DFT results

## Hf2Pt2InSb (Fdd2)
HSE06 results
computed largest Eg near the Fermi energy: 1.188 eV
computed energy separation between the highest filled and lowest empty states: 1.188 eV

## In8P5As3 (Cm)
HSE06 results
computed largest Eg near the Fermi energy: 0.938 eV
computed energy separation between the highest filled and lowest empty states: 0.938 eV

## ordered AlAs0.4Sb0.6 (Cm, No. 8)
r2SCAN results
computed largest Eg near the Fermi energy: 1.100 eV
computed energy separation between the highest filled and lowest empty states: 1.100 eV

## rock-salt ZnO (Fm-3m)
HSE06 results
computed largest Eg near the Fermi energy: 2.732 eV
computed energy separation between the highest filled and lowest empty states: 2.732 eV
experiment: ZnO (P63mc): band gap = 3.44 eV (0 K, direct)

## Cd2In2O5 (R3m), neutral In vacancy (5-fold site), 36-atom cell
r2SCAN results
computed largest Eg near the Fermi energy: 0.574 eV
computed energy separation between the highest filled and lowest empty states: 0.000 eV

## scandium(III) selenide (Sc2Se3), Pb_Sc defect in a sheet, 1/14 substitution
HISS results
computed largest Eg near the Fermi energy: 1.311 eV
computed energy separation between the highest filled and lowest empty states: 0.950 eV
total spin moment ms of the cell: 1 Bohr magnetons
maximum site-projected spin moment: 0.167 Bohr magnetons

## Zn3Cd2MgTe6 (Pmm2, No. 25), Va_Zn^{×} defect (site 2 of 3), supercell of 24 atoms
HSE06 results
remark: doubtful: the moment doesn't fit the electron count, so bands are partly filled on this k-mesh
computed largest Eg near the Fermi energy: 1.541 eV
computed energy separation between the highest filled and lowest empty states: 0.000 eV
total spin moment ms of the cell: 1.25 Bohr magnetons
maximum site-projected spin moment: 0.182 Bohr magnetons

## ordered Ge0.25Si0.75 (P31m, No. 157)
HISS results
computed largest Eg near the Fermi energy: 1.357 eV
computed energy separation between the highest filled and lowest empty states: 1.357 eV

## Sn2Hf3S3Se7 (P3m1, No. 156)
HSE06+D3(BJ) results
computed largest Eg near the Fermi energy: 1.272 eV
computed energy separation between the highest filled and lowest empty states: 1.272 eV

## ordered Sc0.5Al0.5N (P2/m, No. 10), Va_N^{×} defect (site 2 of 4), supercell of 48 atoms
HSE06 results
remark: doubtful
computed largest Eg near the Fermi energy: 1.113 eV

## AgYBaSSe2 (Cmcm, No. 63), P_Se defect, 1/12 substitution
r2SCAN+rVV10 results
remark: doubtful: a missing or small moment may come from starting with too little spin, or none
computed largest Eg near the Fermi energy: 1.543 eV
computed energy separation between the highest filled and lowest empty states: 0.000 eV

## ULi4O5 (I4/m, No. 87)
r2SCANh results
computed largest Eg near the Fermi energy: 3.392 eV
computed energy separation between the highest filled and lowest empty states: 3.392 eV

## CdZn5Se4Te2 (Cm), Au substituting for Zn (site 5 of 5), 1 in 15
HSE06 results
computed largest Eg near the Fermi energy: 1.343 eV
computed energy separation between the highest filled and lowest empty states: 0.000 eV

## Zn5CdS5Se (Cm, No. 8)
DD-PBE0 results
computed largest Eg near the Fermi energy: 2.489 eV
computed energy separation between the highest filled and lowest empty states: 2.489 eV

## Bi4As2Se3 (P-3m1, No. 164), Ge_As defect, 1/8 substitution
r2SCAN+D3(BJ) results
computed largest Eg near the Fermi energy: 0.454 eV
computed energy separation between the highest filled and lowest empty states: 0.000 eV

## fergusonite yttrium niobate (C2/c, No. 15), Lu_Nb defect, 1/4 substitution
PBEsol results
computed largest Eg near the Fermi energy: 3.295 eV
computed energy separation between the highest filled and lowest empty states: 0.073 eV
experiment: undoped YNbO4 (monoclinic fergusonite, C2/c): band gap = 4.55 eV (powder, UV-vis diffuse reflectance)

## AgHgSBr (Pmma), Au substituting for Hg (site 1 of 2), 25% Au
HSE06 results
computed largest Eg near the Fermi energy: 1.990 eV
computed energy separation between the highest filled and lowest empty states: 0.000 eV

## HgCu2SiS4 (Pmn2_1, No. 31), vanadium substitutional on Cu, 1/8 substitution
HSEsol results
computed largest Eg near the Fermi energy: 0.445 eV
computed energy separation between the highest filled and lowest empty states: 0.290 eV
total spin moment ms of the cell: 2 Bohr magnetons
maximum site-projected spin moment: 2.416 Bohr magnetons

## zinc telluride (ZnTe) (P6_422, No. 181), Si_Zn defect, x_Si = 16.7%
LDA results
computed largest Eg near the Fermi energy: 0.499 eV
computed energy separation between the highest filled and lowest empty states: 0.499 eV
experiment: undoped ZnTe (F-43m): band gap = 2.26 eV (298 K)

## Ca2BN2F (Pnma, No. 62), Ni_B defect, 1/8 substitution
M05-2X results
computed largest Eg near the Fermi energy: 4.257 eV
computed energy separation between the highest filled and lowest empty states: 4.257 eV
total spin moment ms of the cell: 1 Bohr magnetons
maximum site-projected spin moment: 1.350 Bohr magnetons

## K2GeSe3 (P-1, No. 2), P_Se defect (site 1 of 3), 1/18 substitution
HSE06 results
computed largest Eg near the Fermi energy: 1.400 eV
computed energy separation between the highest filled and lowest empty states: 1.400 eV
total spin moment ms of the cell: 1 Bohr magnetons
maximum site-projected spin moment: 0.420 Bohr magnetons

## ordered AgCl0.75Br0.25 (I-42m, No. 121), S_Cl defect (site 2 of 2), 1/12 substitution
r2SCAN+D3(BJ)-ATM results
computed largest Eg near the Fermi energy: 1.328 eV
computed energy separation between the highest filled and lowest empty states: 0.000 eV

## orthorhombic perovskite barium titanate, Ir_Ti defect, x_Ir = 25%
M06-SX results
computed largest Eg near the Fermi energy: 1.407 eV
computed energy separation between the highest filled and lowest empty states: 1.356 eV
total spin moment ms of the cell: 1 Bohr magnetons
maximum site-projected spin moment: 0.697 Bohr magnetons
experiment: BaTiO3 (P4mm): band gap = 3.3 eV (n-type)

## Sc2InN3 (Pmmm), neutral Sc-on-In antisite, 48-atom cell
DD-PBE0 results
computed largest Eg near the Fermi energy: 1.556 eV
computed energy separation between the highest filled and lowest empty states: 1.556 eV

## RbCsTe3 (Cc, No. 9)
HSE06 results
computed largest Eg near the Fermi energy: 1.132 eV
computed energy separation between the highest filled and lowest empty states: 1.132 eV

## CdZnS2 (I-4m2), Te substituting for S (next to 2 Cd and 2 Zn), 1 in 16
DD-RSH-CAM results
computed largest Eg near the Fermi energy: 2.579 eV
computed energy separation between the highest filled and lowest empty states: 2.579 eV

## AlIn2P3 (P2_1, No. 4), Va_Al^{×} defect, supercell of 24 atoms
HSE06 results
computed largest Eg near the Fermi energy: 0.562 eV
computed energy separation between the highest filled and lowest empty states: 0.000 eV

## Sc4YN5 (C2/m, No. 12), Va_Sc^{×} defect (site 2 of 2), supercell of 30 atoms
PBE0 results
remark: doubtful: the moment doesn't fit the electron count, so bands are partly filled on this k-mesh
computed largest Eg near the Fermi energy: 0.884 eV
computed energy separation between the highest filled and lowest empty states: 0.000 eV
total spin moment ms of the cell: 1.5 Bohr magnetons
maximum site-projected spin moment: 0.450 Bohr magnetons

## LiNbO3-type ZnPbO3 (R3c), neutral Pb vacancy, 40-atom cell
B1WC results
computed largest Eg near the Fermi energy: 0.312 eV
computed energy separation between the highest filled and lowest empty states: 0.000 eV
total spin moment ms of the cell: 4 Bohr magnetons
maximum site-projected spin moment: 0.687 Bohr magnetons

## ZrGe2N4 (Cc, No. 9), In_Zr defect, x_In = 25%
SCAN+rVV10 results
computed largest Eg near the Fermi energy: 0.747 eV
computed energy separation between the highest filled and lowest empty states: 0.747 eV

## K3NaZn2Sn2 (Pm), neutral H interstitial, 32-atom cell
r2SCAN+rVV10 results
computed largest Eg near the Fermi energy: 0.333 eV
computed energy separation between the highest filled and lowest empty states: 0.000 eV

## ZrPbK2Te4 (P2/m, No. 10)
HSE06 results
computed largest Eg near the Fermi energy: 0.752 eV
computed energy separation between the highest filled and lowest empty states: 0.752 eV